{"compound": "BiSbTe3", "space_group": "No. 8", "method": "PBE+D3(BJ)", "remark": "doubtful", "DOS near EF (about ±0.2 eV) [states/eV per atom]": 0.047}
{"compound": "TiWN2", "space_group": "No. 8", "system": "neutral W_Ti (site 2 of 2), relative to the pure elements, supercell of 24 atoms", "method": "PET-MAD-S 1.6 (machine-learned potential)", "formation energy [eV]": 3.10}
{"compound": "GaTe", "system": "neutral V_Ga (site 3 of 3) in a sheet, 36-atom simulation cell, Te-rich chemical potentials", "method": "PET-OMat-S (machine-learned potential)", "formation energy [eV]": 1.50}
{"compound": "Ge3Bi3Sb2AsSe12", "system": "sheet", "method": "HSE06", "remark": "doubtful", "E_vac − E_CBM [eV]": 4.66}
{"compound": "VCoSi", "space_group": "No. 216", "method": "PBE", "elastic stiffness c44 [GPa]": 112.2, "ν_VRH": 0.269, "longitudinal sound speed in the polycrystalline material [km/s]": 7.598, "polycrystalline shear wave velocity [km/s]": 4.270, "θD from elastic constants [K]": 597.9}
{"compound": "InGa2Al2Sb4As", "space_group": "Cm", "method": "PBE", "remark": "doubtful: the gap is so narrow that the bands may be crossed or inverted", "calculated band-gap energy [eV]": 0.11}
{"compound": "layered hexagonal AlN", "space_group": "P63/mmc", "system": "(0001) surface, 6.3 Å film", "method": "LDA", "ionization energy [eV]": 5.73, "measured": "AlN (P63mc): ionisation energy = 9.5 eV (air-exposed epitaxial film, unchanged after sputter and anneal, synchrotron ARUPS)"}
{"compound": "HfZrSi2O8", "space_group": "No. 119", "system": "B_Si (site 2 of 2), x_B = 25%", "method": "LDA", "total magnetization of the cell [μB]": 1, "maximum local spin moment [μB]": 0.133}
{"compound": "NbSiC2", "space_group": "No. 156", "system": "(11-20) surface plane, slab thickness = 6.4 Å", "method": "PBE", "surface energy per unit area [J/m²]": 1.88}
{"compound": "NbC", "space_group": "No. 216", "system": "(110) surface plane, slab thickness = 5.1 Å", "method": "PBEsol", "surface energy per unit area [J/m²]": 2.17, "measured": "NbC (Fm-3m): mean surface energy = 2.35 J/m²"}
{"compound": "Cd2SeTe", "space_group": "No. 156", "system": "(11-20) surface plane, slab thickness = 6.8 Å", "method": "PBE", "E_vac − E_CBM [eV]": 3.95}
{"compound": "TiMoSi2", "space_group": "Pmn21", "method": "LDA", "calculated band-gap energy [eV]": 0.00}
{"compound": "Ta2V3CN4", "space_group": "I4/mmm", "system": "(110) surface, 4.2 Å film", "method": "PBE", "remark": "doubtful: it includes the strain energy of another functional's geometry", "surface energy per unit area [J/m²]": 1.10}
{"compound": "Co3Ge2", "space_group": "P-6m2", "system": "(11-20) surface, 5.9 Å film", "method": "PBE", "surface energy per unit area [J/m²]": 1.41}
{"compound": "SnMo3S8", "space_group": "No. 187", "method": "PBE+D3(BJ)", "unit cell dimension a [Å]": 3.258, "cell length c [Å]": 23.94}
{"compound": "SiS2", "system": "In_Si in a sheet, on 1 of 8 sublattice sites", "method": "PBE", "remark": "doubtful", "work function φ [eV]": 6.52}
{"compound": "MgSiO3", "space_group": "C2/m", "system": "(100) surface, 18.8 Å film", "method": "HSE06@PBE", "calculated minimum direct energy gap [eV]": 6.403, "measured": "bulk MgSiO3 (enstatite, Pbca): band gap = 8.8 eV (300 K, normal-incidence specular reflectance)"}
{"compound": "B2 FeRh", "space_group": "No. 221", "system": "(110) surface plane, slab thickness = 12.8 Å", "method": "PBE", "average nearest-neighbor distance [Å]": 2.572, "slab thickness d between the centres of the outermost atoms [Å]": 10.74, "smallest interatomic separation [Å]": 2.507}
{"compound": "ferroelectric LiTaO3", "space_group": "R3c", "system": "(11-20) surface, 7.7 Å film", "method": "PBEsol", "ionization energy [eV]": 7.03}
{"compound": "SiGeN2O", "space_group": "No. 4", "method": "RPBE", "remark": "doubtful: it includes the strain energy of another functional's geometry", "mixing enthalpy with respect to Cmc21 Si2N2O and Cmc21 Ge2N2O [meV/atom]": 4.928}
{"compound": "HfGeO4", "space_group": "No. 65", "system": "(100) surface plane, slab thickness = 9.8 Å", "method": "optB88-vdW", "calculated minimum direct energy gap [eV]": 0.616}
{"compound": "C", "space_group": "Fd-3m", "system": "(111) surface, 10.3 Å film, hydrogen-capped", "method": "r²SCAN", "ionization energy [eV]": 3.65}
{"compound": "MoWS4", "space_group": "No. 12", "system": "two-dimensional structure, 2-layer stack", "method": "PBE+D3(BJ)", "ionization energy [eV]": 5.34}
{"compound": "MoSSe", "space_group": "No. 164", "system": "two-dimensional structure, 3-layer stack", "method": "PBE+D3(BJ)", "remark": "doubtful", "E_vac − E_CBM [eV]": 3.85}
{"compound": "C40 MoSi2", "system": "In_Si, on 1 of 18 sublattice sites", "method": "PBE", "calculated HOMO-LUMO gap [eV]": 0.000}
{"compound": "CdTe", "system": "slab model of the (110) surface, approximately 12 Å thick, with Se on the outermost Te sites", "method": "PBEsol", "E_vac − E_CBM [eV]": 4.51}
{"compound": "rocksalt ZrN", "system": "(001) surface plane, slab thickness = 13.8 Å", "method": "r²SCAN", "work function φ [eV]": 2.20, "measured": "ZrN (Fm-3m): work function = 3.9 eV"}
{"compound": "FeNiB2", "space_group": "No. 11", "system": "(010) surface plane, slab thickness = 6.0 Å", "method": "PBE", "work function φ [eV]": 5.35}
{"compound": "MgZnO2", "space_group": "No. 166", "system": "neutral V_Zn, calculated in a cell of 52 atoms", "method": "HSE06", "remark": "doubtful", "total magnetization of the cell [μB]": 2}
{"compound": "BiSbI6", "space_group": "No. 146", "method": "PBE+D3", "hole effective mass (harmonic mean over directions) [m0]": 1.324}
{"compound": "ZrPtSi", "space_group": "Pnma", "method": "PBEsol", "average volume per atom [A^3/atom]": 16.0, "measured": "volume = 16.17 Å³/atom (295 K, diffraction)"}
{"compound": "MoReSe4", "space_group": "No. 8", "system": "two-dimensional structure, thickness 1 layer", "method": "rev-vdW-DF2", "remark": "doubtful: it includes the strain energy of another functional's geometry", "E_form [eV/atom]": -0.30}